DFT results

GGA-PBEsol predicts that Ti3FeAl4 [P4/mmm] has a mass per unit volume of 4.340 g/cm3, a ⟨dNN⟩ of 2.669 Å, a cell length a of 2.826 Å, a c of 14.73 Å and an average Ti-site bond length (14 nearest neighbors) of 2.961 Å.
LDA predicts that Cs₃SnSb₃ [#8] (remark: doubtful: it includes the strain energy of another functional's geometry) has an E_f of -0.41 eV/atom.
When Cu (Fm-3m) is measured, the volume is 11.83 Å³/atom (diffraction). HSE03 gives Cu an atomic volume of 11.9 Å³ per atom.
RPA@r2SCAN predicts that Ta₂VSiC₄ [#156] has an E_f of 0.07 eV/atom.
GGA-PBEsol predicts that HfAuAg [#107] has a c44 of 68.99 GPa.
r²SCAN gives Au2HgSiSe4 [I-42m] an E_f of -0.16 eV/atom.
HSE06 predicts that Hf₄MoIr₃ [#139] has an atomic volume of 17.4 Å³ per atom.
GGA-PBEsol gives CoPtNi2Si4 [Pm] (-2% uniaxial strain along [100]) a density of states within about 0.2 eV of the Fermi energy of 0.277 states/eV per atom and a σ_uniaxial (tensile > 0) of -4.710 GPa.
SevenNet-l3i5 (machine-learned potential) gives Hf₃Pd₄Si₄ [#71] an atomic volume of 16.2 Å³ per atom.
HSE06 gives Bi2SO5 [P1] a cell length a of 4.163 Å, a lattice constant b of 4.263 Å, a c of 6.996 Å, a mass per unit volume of 7.479 g/cm3, a ⟨dNN⟩ of 1.826 Å and a distance from sulfur to the closest atom in its first coordination shell of 1.481 Å.
N12 gives MgAu₂SiS₄ [#121] a hole effective mass (harmonic mean over directions) of 0.482 m0.
HSE12 gives VZnCd₂Pb₃ [#12] (remark: not the ground state) a calculated band gap Eg of 0.00 eV.
rev-vdW-DF2 gives ScAgP₂Se₆ [#163] an E_f of -0.51 eV/atom.
r²SCAN gives Cd3MgS3Se [P4/mmm] an atomic volume of 20.5 Å³ per atom.
SG4 gives Pb₂Te₂Se [#63] an E_f of -0.23 eV/atom.
GGA-PBEsol gives In₃Al₃PSb₅ [#25] an atomic volume of 23.6 Å³ per atom.
SevenNet-0 (machine-learned potential) predicts that PbBiAsS₅ [#2] has an atomic volume of 27.1 Å³ per atom.
HSE06 gives MgNb₂O₆ [#162] a conduction-band effective mass of 1.69 m0.
r²SCAN predicts that Zr₃PO [#148] (R-3 order with 25% unlike pairs) has a cell length a of 5.923 Å, a c of 17.17 Å, a mass per unit volume of 6.123 g/cm3 and a ⟨dNN⟩ of 2.322 Å.
rMS-RPBEl gives Nb₄Si₃ [#139] (remark: doubtful: it includes the strain energy of another functional's geometry) an E_f of -0.38 eV/atom.
GGA-PBEsol predicts that Ni₃AuSn₃ [#8] has an average Au-site bond length (9 nearest neighbors) of 2.778 Å.
HSE03 gives Na₃TaF₈ [#15] (at 4 GPa) a calculated minimum direct band gap of 6.916 eV.
GGA-PBEsol gives Ti₅Al₁₁ [#99] a calculated band gap Eg of 0.00 eV.
MS1 predicts that VTi2SiC4 [P3m1] has a density of states within about 0.2 eV of the Fermi energy of 0.336 states/eV per atom.